First-principles data

Calculations on gadolinium disulfide (GdS2) in P21/c, No. 14 with hybrid DFT (HSE06) yield a calculated band gap of 1.06 eV.

With hybrid DFT (HSE06), we obtain for Bi2Ge3O9 in P63/m, No. 176 a calculated band gap of 4.68 eV.

With r²SCAN+rVV10, we obtain for niobium dioxide (NbO2) in P21/c, No. 14 a calculated band gap of 0.39 eV. Experiment gives NbO2 (I41/a) a band gap of 0.88 eV.

With DD-RSH-CAM with spin-orbit coupling, we obtain for Zn3BeTe4 in I-42m, No. 121 a calculated band gap of 2.85 eV.

Calculations on ScInO3 in R-3, No. 148 with G0W0 with spin-orbit coupling yield a calculated band gap of 5.27 eV.

With hybrid DFT (HSE06), we obtain for ZnAl10O16 in R3m, No. 160 a calculated band gap of 6.43 eV.

Calculations on Pd5TlSb in P4/mmm, No. 123 with DFT (r2SCAN) yield a calculated band gap of 0.00 eV.

With PBE0, we obtain for Na2CaP4O12 in P4/nbm a calculated band gap of 8.28 eV.

Calculations on RbLaSe4 in P4/nbm, No. 125 with hybrid DFT (HSE06) yield a calculated band gap of 1.63 eV.

Calculations on ZnAlSbTe in R3m, No. 160 with TASK yield a calculated band gap of 2.26 eV.

Calculations on Sr2VCl6 in P21/c, No. 14 with hybrid DFT (HSE06) yield a calculated band gap of 4.41 eV.

Calculations on La2Te in R-3m, No. 166 with DFT (r2SCAN) yield a calculated band gap of 0.00 eV.

Calculations on delafossite AgScO2 with hybrid DFT (HSE06) yield a calculated band gap of 3.54 eV. As measured, it has an optical gap of 3.8 eV (powder, diffuse reflectance).

With QSGW, we obtain for tetradymite-type Sb2Te2Se a calculated band gap of 0.44 eV. In experiments on it, the band gap is 0.34 eV (296 K, optical transmission).

With PBE0, we obtain for Ba3La4O9 in R3, No. 146 a calculated band gap of 5.12 eV.

Calculations on ilmenite-type CuVO3 in R-3, No. 148 with hybrid DFT (HSE06) yield a calculated band gap of 1.73 eV.